First-principles data

Ba₂YInTe₅ (space group Cmc2₁) / r²SCAN+rVV10 / shear modulus 18 GPa / Young's modulus E 46 GPa
YPd₂Cu₂Ag (space group Imm2) / DFT (r2SCAN) / B_0 131 GPa
Sr3Ga2O6 (space group P21) / DD-r²SCANH with spin-orbit coupling / calculated VBM–CBM gap 6.30 eV
Rb₂PtC₂ (space group P3̄m1) / DFT (r2SCAN) / V/N 26.3 A^3/atom; vs experiment: volume = 26.08 Å³/atom (diffraction)
CaNiAl₂ (space group Cmcm) / DFT (r2SCAN) / formation energy per atom -0.50 eV/atom
Ga4AsP3 (space group Amm2) / r²SCAN+rVV10 / formation energy per atom -0.49 eV/atom
BaCaFeF₇ (121̄) (space group P2₁/c) / r²SCAN+U (remark: perhaps lowered by a distortion) / surface formation energy 0.43 J/m2
KPdSn₃ (space group I4mm) / DFT (r2SCAN) / formation energy per atom -0.34 eV/atom
N₂SeS₂O₂ (space group C2/c) / r²SCAN+rVV10 / density 2.77 g/cm^3 / E_hull (compound itself excluded from the hull) 361 meV/atom / crystal binding energy relative to isolated atoms 3.56 eV/atom
LaFe2Si2 (space group I4/mmm) / DFT (r2SCAN) / magnetic polarization J 0.00 T / magnitude of the spin polarization at the Fermi level 0.00 % / energy by which FM order is favored over the best competing order -12 meV per magnetic atom
RbNpO₃ (space group Pm3̄m) / r²SCAN+rVV10 / net magnetic moment μ 0.00 μB per atom
BaSe3 (space group P-421m) / G0W0@r²SCAN (with r²SCAN's spin-orbit coupling added) / calculated lowest direct energy gap at the G0W0 level including spin–orbit interaction 2.32 eV / lowest direct bandgap relative to the fundamental bandgap (one-shot GW with spin-orbit interaction) 0.10 eV
rhombohedral Bi₂Te₃ (space group R3̄m) / hybrid DFT (HSE06) / calculated minimum direct band gap 0.70 eV; vs experiment: smallest direct gap = 0.18 eV
Y₃Sb₂Se (010) (space group Immm) / DFT (r2SCAN) / r2SCAN-calculated energy of nondissociative adsorption of NH₃ -1.03 eV
Cu₂ZnSnS₄ (110) (space group I4̄) / DFT (r2SCAN) / surface formation energy 0.89 J/m2
Ca₃V₂O₇ (space group Cmc2₁) / HSE06, on the structure from r²SCAN+U / optical permittivity ε_opt 4.98
NaGaO2 (space group R-3m) / hybrid DFT (HSE06) / calculated VBM–CBM gap 5.12 eV
L12 HoAl₃ / DFT (r2SCAN) / density 5.44 g/cm^3 / E_hull (compound itself excluded from the hull) 9 meV/atom / total DOS at the Fermi energy 0.27 per eV per atom; vs experiment: density = 5.324 g/cm³ (cubic, X-ray density)
RuW₁₂Mo₁₁O₄₈ (space group Cmmm) / r²SCAN+U / formation energy per atom -2.07 eV/atom
NbRhGe (space group Pnma) / DFT (r2SCAN) / net magnetic moment μ 0.00 μB per atom
AgCuGa₂O₄ (space group P6̄m2) / HSE06 with spin-orbit coupling / calculated VBM–CBM gap 1.63 eV
PtGe₂ (110) (space group Fm3̄m) / DFT (r2SCAN) / surface formation energy 0.78 J/m2
TiP-type ZrP / DFT (r2SCAN) / B_0 142 GPa
Li3VO4 (space group Pmn21) / r²SCAN+rVV10 / B_0 72 GPa